Computed values

Cu3Au-type SnNi₃ by DFT (r2SCAN) -> a-axis length 3.692 Å, ρ 9.731 g/cm3, mean nearest-neighbour distance 2.610 Å, mean nearest-neighbour (NN) distance of tin for a coordination number of 12 2.610 Å; vs experiment: a = 3.735 Å (diffraction)
TaHfTe₂Se₂ (Cm, monoclinic) by r²SCAN+rVV10 -> D(E) averaged from about 0.4 eV below to about 0.4 eV above EF 0.432 states/eV per atom
anatase-type ZrO₂ by hybrid DFT (HSE06) -> atomic volume 14.3 Å³ per atom; vs experiment: ZrO2 (P21/c): volume 11.73 Å³/atom (298 K, diffraction)
InHf₂C (R-3m, rhombohedral) by rMS-RPBEl -> D(E) averaged from about 0.4 eV below to about 0.4 eV above EF 0.266 states/eV per atom
RhIrTi (P2/c, monoclinic), 2/2 SL by DFT-PBEsol -> Debye temperature from elastic constants 434.8 K
Sc2AlGaN4 (Pm), 1 + 1 superlattice by DFT (r2SCAN) -> strong-absorption onset (α = 10 μm⁻¹) 4.160 eV, reflectivity R(λ = 589 nm) 18.39 %, n at 589 nm 2.502, extinction coefficient k at 589 nm 0.000, n at 193 nm 2.394, extinction coefficient k at 193 nm 1.860
PdRhLaSbAs (P4/nmm, tetragonal) by vdW-DF-C09 -> D(E) averaged from about 0.4 eV below to about 0.4 eV above EF 0.454 states/eV per atom
Ti₃GeN (Cmcm, orthorhombic) by HISS+SOC -> D(E) averaged from about 0.4 eV below to about 0.4 eV above EF 0.385 states/eV per atom
PdCs₂Sb₂ (Cmcm, orthorhombic) by SG4 -> enthalpy of formation -0.45 eV/atom
Cu₄ScGd (Pmma, orthorhombic), 1/1 SL by DFT-PBEsol -> enthalpy of formation -0.22 eV/atom
MgCaCs₂Sb₂ (P-4m2, tetragonal) by DFT (r2SCAN) -> electron band mass 0.22 m0
Pt₂Si (I4/mmm, tetragonal) by DFT (r2SCAN) -> a-axis length 3.946 Å, c-axis length 5.964 Å, ρ 14.96 g/cm3, mean nearest-neighbour distance 2.473 Å, mean nearest-neighbour (NN) distance of platinum for a coordination number of 10 2.702 Å; vs experiment: a = 3.93, c = 5.91 Å (tetragonal), density 16.268 g/cm³ (X-ray)
atokite (SnPd₃) by DFT (r2SCAN) -> a-axis length 4.001 Å, ρ 11.35 g/cm3, mean nearest-neighbour distance 2.829 Å, mean nearest-neighbour (NN) distance of tin for a coordination number of 12 2.829 Å; vs experiment: a = 3.978 Å (296 K, powder XRD)
Al₂SeSBrCl (Pm, monoclinic), 1/1 SL by CAM-B3LYP -> calculated band gap 6.63 eV
InIr₂Ca₂ (Immm, orthorhombic) by SOGGA11 -> D(E) averaged from about 0.4 eV below to about 0.4 eV above EF 0.490 states/eV per atom
Zn₂PtPdO₄ (R-3m, rhombohedral), 1/1 SL by MS-B86bl -> D(E) averaged from about 0.4 eV below to about 0.4 eV above EF 0.600 states/eV per atom